DFT results

GaS in No. 166, cobalt incorporated on the sulfur sublattice ($\mathrm{Co_{S}}$), 1 of 14 replaced
functional: rVV10
substitution energy E$_{sub}$: 4.00 eV

Mo$_{3}$Nb$_{3}$CN$_{5}$ in No. 156, phosphorus incorporated on the carbon sublattice ($\mathrm{P_{C}}$), 1 of 4 replaced
functional: HSE06
substitution energy E$_{sub}$: 2.38 eV

CdF$_{2}$ in No. 136, zinc incorporated on the cadmium sublattice ($\mathrm{Zn_{Cd}}$), 1 of 8 replaced
functional: r2SCAN
length of lattice vector a: 5.057 Å
unit-cell parameter c: 3.461 Å
mean dopant–neighbour distance over the 6 closest atoms: 2.059 Å
volumetric strain based on volume per atom: -3.303 %

PbSrCu$_{2}$Lu$_{2}$Se$_{6}$ in No. 38
functional: WC
energy of mixing ΔE$_{mix}$ (reference states: LuCuPbSe$_{3}$ and LuCuSrSe$_{3}$, both in space group Cmcm): -0.442 meV per atom

Pt$_{4}$V in No. 87
functional: HSE06
calculated bandgap: 0.00 eV

Cd2HgS2Se in Imm2
functional: r2SCAN+D3(BJ)
effective mass of electrons: 0.08 mₑ

PbS in No. 11
functional: r2SCAN
calculated bandgap: 1.10 eV
expt.: PbS (NaCl type, Fm-3m): band gap 0.42 eV

Ti$_{2}$ZrN$_{2}$O$_{3}$ in No. 12, phosphorus incorporated on the nitrogen sublattice ($\mathrm{P_{N}}$) (next to 4 Ti), 1 of 12 replaced
functional: HSE06
calculated maximum bandgap in the neighbourhood of the Fermi energy: 2.395 eV
calculated gap between the highest occupied and lowest unoccupied levels: 2.395 eV

HfBa$_{2}$Se$_{4}$ in No. 11
functional: HSE06
length of lattice vector a: 7.470 Å
cell parameter along the b axis: 7.302 Å
unit-cell parameter c: 9.163 Å
D$_{calc}$: 5.390 g/cm3
⟨d$_{NN}$⟩: 2.712 Å
β (conventional cell): 108.5 deg

CuPt$_{2}$ in No. 156, neutral platinum vacancy ($\mathrm{V_{Pt}}$) (site 1 of 4), Pt-rich environment, 36 atoms per supercell
functional: r2SCAN
formation enthalpy: 1.36 eV

NiPdSr$_{2}$As$_{4}$ in No. 38
functional: PBEsol
calculated bandgap: 0.00 eV

Co6Ni3Cu in Amm2, (010) surface, 12.3 Å film
functional: PBEsol
electronic DOS in a window of about ±0.2 eV centered on the Fermi energy: 1.153 states/eV per atom
spin polarization near the Fermi level: -72.28 %
largest local spin magnetic moment μ$_{spin}$: 1.935 μ_B

ScHf2Si2 in P4/mbm
functional: TM
calculated bandgap: 0.00 eV

AgSeSTaO$_{7}$ in No. 40
functional: HSE06+D3
average distance d$_{avg}$ from S to the 3 nearest atoms: 1.536 Å

OsO$_{2}$Cl$_{2}$, neutral osmium on the chlorine site ($\mathrm{Os_{Cl}}$) in a sheet, 20-site supercell
functional: HSE06
remark: doubtful
work function Φ: 6.59 eV

Nb$_{2}$Cu$_{3}$O$_{8}$ in No. 2, tungsten incorporated on the niobium sublattice ($\mathrm{W_{Nb}}$), 1 of 4 replaced
functional: HISS
remark: not the ground state; doubtful
calculated maximum bandgap in the neighbourhood of the Fermi energy: 2.614 eV
expt.: Nb2Cu3O8 (P-1): band gap 2.5 eV (film, 145 nm, 295 K, UV-vis absorption edge)